| Compound | Symmetry | Method | Remark | Enthalpy of formation [eV/atom] | experiment |
|---|---|---|---|---|---|
| Zn2Ca3Sr | P4/mmm | PBEsol | - | -0.13 | - |
| barite (barium sulfate) | - | LDA | doubtful: it includes the strain energy of another functional's geometry | -2.65 | formation enthalpy -1465 kJ/mol (barite, 298 K) |
| In5Tl3Te4 | P3m1 | r²SCAN | - | -0.30 | - |
| sodium perrhenate (NaReO4) | I4_1/a | SCAN | doubtful: it includes the strain energy of another functional's geometry | -1.92 | formation enthalpy -1057 kJ/mol (evaluated thermochemical data) |
| MgMnZn4Se6 | P-6 | PBEsol | - | -0.54 | - |
| GaAlAg2STe3 | P1 | HSE06 | - | -0.51 | - |
| Au2Pd3Ca | P6/mmm | PET-OMat-S (machine-learned potential) | - | -0.47 | - |
| GaSnInF6 | P3 | HSE06 | doubtful: it includes the strain energy of another functional's geometry | -2.33 | - |
| Sr2ZrSnO6 | P21/c | PBEsol | - | -2.87 | - |
| VTiSi4 | C2/m | r²SCAN | - | -0.40 | - |
| Pt4S3Se5 | Pm | r²SCAN | doubtful: it includes the strain energy of another functional's geometry | -0.44 | - |
| MoTa2ZrS8 | Pmm2 | r2SCAN+D3(BJ) | - | -1.28 | - |
| Mo2Se3Te | Pm | LDA | doubtful: it includes the strain energy of another functional's geometry | -0.52 | - |
| MoTa3 | Pmma | PET-OMAD-S (machine-learned potential) | - | -0.10 | - |
| Ti2Mg2SrO7 | Cm | SevenNet-l3i5 (machine-learned potential) | - | -2.87 | - |
| TaCs2Br4I2 | I4/mmm | r²SCAN | - | -1.52 | - |
| Au2Pd2Ca7 | Imm2 | r²SCAN | - | -0.62 | - |
| barium tin oxide (BaSnO3) | R-3c | PBEsol+D3(BJ) | doubtful: it includes the strain energy of another functional's geometry | -2.43 | - |
| BiInAuNi3 | P3m1 | AM05 | doubtful: it includes the strain energy of another functional's geometry | 0.08 | - |
| CaSr3O12 | C2 | HSE06 | - | -1.43 | - |
| NbTa2C3 | P-3m1 | LDA | doubtful: it includes the strain energy of another functional's geometry | -0.65 | - |
| Cs2BrClF12 | R-3 | r²SCAN | - | -1.47 | - |
| W3P2N | P-62c | RPA@r2SCAN | - | -0.04 | - |
| La2W2O9 | P-1 | LDA | doubtful: it includes the strain energy of another functional's geometry | -3.15 | formation enthalpy -3707 kJ/mol |